compound; symmetry; experimental value; theory; result
Ca2ZrO4; Pbam; -; HSE06; "calculated least direct gap 5.47 eV; calculated band gap with spin-orbit coupling 5.47 eV"
Ba3OSi; P63cm; Ba3OSi (orthorhombic inverse perovskite, Pnma): band gap = 0.62 eV (ceramic, 300 K, diffuse reflectance); HSE06; "calculated least direct gap 0.90 eV; calculated band gap with spin-orbit coupling 0.84 eV; density 4.91 g/cm³; energy above competing phases 62 meV/atom"